| Compound | Symmetry | System | experiment | Theory | Remark | Result |
|---|---|---|---|---|---|---|
| orthorhombic As2O5 | #43 | biaxially strained by +2.4% in the (100) plane | - | DFT-PBEsol | - | average electron effective mass 0.46 m₀ |
| 9R-BaMnO3 | - | - | - | DFT-PBE | not the ground state; doubtful: it includes the strain energy of another functional's geometry | total energy with respect to the P63mc structure 2.61 meV atom⁻¹ |
| rhombohedral MoSTe | #160 | biaxially strained by +2.4% in the (0001) plane | - | r²SCAN+rVV10 | - | mean atomic volume 22.1 Å³ per atom |
| tetragonal NaO | #123 | - | - | DFT-PBE | - | mean density of states in a window of roughly ±0.4 eV centred on EF 0.604 states/eV per atom; total energy with respect to the P-62m structure 428.5 meV atom⁻¹ |
| tetragonal Cu2CoSiTe4 | #121 | - | - | DFT-PBE | not the ground state | mean atomic volume 26.3 Å³ per atom |
| trigonal Li2EuSiO4 | #152 | - | - | PBE+U | - | magnetic moment per atom 0.88 μB/atom |
| tetragonal TiNbO4 | #115 | - | - | optB88-vdW | - | magnetic moment per atom 0.15 μB/atom |
| orthorhombic TaRuIrCo | #47 | - | - | PET-OMat-S (machine-learned potential) | - | B0 265 GPa |
| Hf2ZrTiO8 | C222 | +1.5% biaxial strain in the (001) plane, other dimensions held | - | DFT-PBEsol | doubtful | directional harmonic mean hole mass ⟨1/mh*⟩⁻¹ 2.531 m₀ |
| tetragonal MoPdGe | #129 | - | - | DFT-PBEsol | - | heat of formation -0.13 eV atom⁻¹ |
| cubic ordered Mg0.75Cd0.25O | #221 | biaxially strained by +1% in the (001) plane | - | BLYP | - | calculated VBM–CBM gap 1.00 eV |
| LiFe6Ga4 | R-3m | - | - | DFT-PBEsol | - | heat of formation -0.18 eV atom⁻¹ |
| tetragonal Zr3Ga2 | #127 | - | volume = 19.94 Å³/atom (diffraction) | DFT-PBEsol | - | mean atomic volume 19.4 Å³ per atom |
| trigonal Sn2GeSeTe2 | #156 | shear strain of +3% between the [1-100] and [0001] directions | - | DFT-PBE | doubtful: the gap is so narrow that the bands may be inverted | directional harmonic mean hole mass ⟨1/mh*⟩⁻¹ 0.077 m₀ |
| tetragonal AgAuSn | #139 | +1.5% uniaxial deformation along [110] | - | MACE-MPA-0 (machine-learned potential) | - | mean atomic volume 21.3 Å³ per atom |
| WS2 | - | sheet | - | PET-OMat-S (machine-learned potential) | - | frequency of the lowest Γ-point optical mode (negative values denote imaginary frequencies) 287.6 cm-1 |
| rhombohedral Co3Cu4 | #166 | biaxially strained by +2% in the (0001) plane | - | DFT-PBEsol | - | mean atomic volume 11.2 Å³ per atom |
| orthorhombic MnCoPtNi | #47 | - | - | vdW-DF2 | - | mean density of states in a window of roughly ±0.2 eV centred on EF 1.072 states/eV per atom; mean carrier speed at the Fermi energy 2.953 10⁵ m/s; electron spin polarization in an energy window around EF -51.55 %; maximum atom-resolved spin moment 3.628 μB |
| monoclinic CdHg2Zn3O6 | #8 | biaxially strained by -3% in the (100) plane | - | PET-OMat-S (machine-learned potential) | - | strain energy per atom 8.801 meV atom⁻¹; mean in-plane stress (negative in compression) -3.128 GPa |
| orthorhombic Sr3Ca3Au2ZnHg | #38 | biaxially strained by -2.4% in the (001) plane | - | DFT-PBEsol | - | strain energy per atom 6.654 meV atom⁻¹; mean in-plane stress (negative in compression) -1.449 GPa |
| monoclinic ordered MoSe0.75Te1.25 | #6 | +2% (001) biaxial strain, out-of-plane dimension fixed | - | DFT-PBE | - | calculated VBM–CBM gap 0.00 eV |
| gamma-TiAl | #123 | - | - | DFT (LDA) | - | frequency of the lowest Γ-point optical mode (negative values denote imaginary frequencies) 271.6 cm-1 |
| trigonal SnGeS2Se2 | #164 | - | - | MACE-MPA-0 (machine-learned potential) | doubtful: it includes the strain energy of another functional's geometry | heat of formation -0.23 eV atom⁻¹ |
| tetragonal ReGe2 | #139 | - | - | LDA (VWN) | doubtful: it includes the strain energy of another functional's geometry | total energy with respect to the C2/m structure 190.5 meV atom⁻¹ |
| orthorhombic TaWGe2Si2 | #38 | - | - | PET-OMat-S (machine-learned potential) | - | B0 170 GPa |
| tetragonal BaFe2As2 | #139 | - | volume = 20.43 Å³/atom (293 K, diffraction) | DFT-PBE | doubtful | mean atomic volume 19.8 Å³ per atom |
| GeCSe4 | C2/m | - | - | DFT-PBEsol | - | average electron effective mass 0.18 m₀ |
| orthorhombic Cu2FeSiTe4 | #42 | +1.6% (001) biaxial strain, out-of-plane dimension fixed | - | PBE+U | - | magnetic moment per atom 0.00 μB/atom |
| tetragonal GeLaYO4 | #107 | - | - | DFT-PBE | - | mean atomic volume 15.4 Å³ per atom |
| orthorhombic Zr3Ta3Mo2Si4 | #38 | - | - | MACE-MPA-0 (machine-learned potential) | - | mean atomic volume 16.7 Å³ per atom |
| tetragonal In2NiF4 | #139 | - | - | DFT-PBEsol | not the ground state | mean atomic volume 15.8 Å³ per atom |
| ordered W0.5Mo0.5Se2 | - | nanosheet, +2% equibiaxial in-plane strain | - | PET-OMat-S (machine-learned potential) | - | strain energy per atom 9.953 meV atom⁻¹; average in-plane stress σ2D (+ tensile, − compressive) 2.433 N/m |